Q: What does r²SCAN and r²SCAN+rVV10 give for ordered Sn0.75Ge0.25S in Pm?
A: The static dielectric constant ε0 is 26.

Q: What does r²SCAN and r²SCAN+rVV10 give for ordered Sn0.5Si0.5Se2 in P-42c?
A: The static dielectric constant ε0 is 10.

Task: estimate the r²SCAN and r²SCAN+rVV10 result for chalcopyrite AgAlTe2.
Answer: static dielectric constant ε0 9

Task: estimate the r²SCAN+U and HSE06 result for SrCr2(P2O7)2 in P-1.
Answer: static dielectric constant ε0 8

Task: estimate the r²SCAN result for Ca2Ge7O16 in P-4b2.
Answer: static dielectric constant ε0 10

Task: estimate the r²SCAN and r²SCAN+rVV10 result for Ag3InGa2Se6 in I-4.
Answer: static dielectric constant ε0 11

Task: estimate the PBEsol+U result for ilmenite NiTiO3 in R-3.
Answer: static dielectric constant ε0 20
When it is measured, the static permittivity is 17.8 (ceramic, microwave frequency (GHz)).

Task: estimate the r²SCAN and r²SCAN+rVV10 result for copper gallium telluride (CuGa5Te8) in C2.
Answer: static dielectric constant ε0 13

Q: What does r²SCAN and r²SCAN+rVV10 give for In2Se2S in I4_1md?
A: The static dielectric constant ε0 is 8.

Q: What does r²SCAN+U+rVV10 and HSE06 give for layered double perovskite Cs4Bi2MnCl12?
A: The static dielectric constant ε0 is 8.

Task: estimate the r²SCAN result for rubidium lanthanum tungsten oxide (RbLaW2O8) in C2/m.
Answer: static dielectric constant ε0 14

Q: What does r²SCAN+U+rVV10 and HSE06 give for FeBr3 in R-3?
A: The static dielectric constant ε0 is 9.

Q: What does r²SCAN+U and HSE06 give for manganese vanadium fluoride (Mn2VF6) in P4_2/mnm?
A: The static dielectric constant ε0 is 6.

Q: What does r²SCAN+U and HSE06 give for Co2Si(P2O7)2 in C2/c?
A: The static dielectric constant ε0 is 6.

Task: estimate the PBEsol result for Gd3Al5O12 in Ia-3d.
Answer: static dielectric constant ε0 12

Task: estimate the r²SCAN result for CsPO2N2H4 in P43212.
Answer: static dielectric constant ε0 6

Q: What does r²SCAN and r²SCAN+rVV10 give for SiP2Se6 in R3?
A: The static dielectric constant ε0 is 12.

Q: What does r²SCAN give for Cu4HfS4 in I-42m?
A: The static dielectric constant ε0 is 9.

Q: What does r²SCAN give for Mg2V2O7 in C2/m?
A: The static dielectric constant ε0 is 40.
When Mg2V2O7 (P-1) is measured, the static permittivity is 10.5 (polycrystal, microwave dielectric measurement).

Task: estimate the r²SCAN result for alpha-CdSO4 in Pmn2_1.
Answer: static dielectric constant ε0 8

Q: What does r²SCAN give for ordered CuIn0.5Ga0.5S2 in I-4?
A: The static dielectric constant ε0 is 10.

Task: estimate the r²SCAN result for calcium aluminum phosphide (CaAl2P2) in P6_3/mmc.
Answer: static dielectric constant ε0 14

Q: What does r²SCAN and r²SCAN+rVV10 give for strontium sulfide (SrS3) in Aea2?
A: The static dielectric constant ε0 is 11.

Task: estimate the r²SCAN+U and HSE06 result for spinel CdFe2O4 in Fd-3m.
Answer: static dielectric constant ε0 16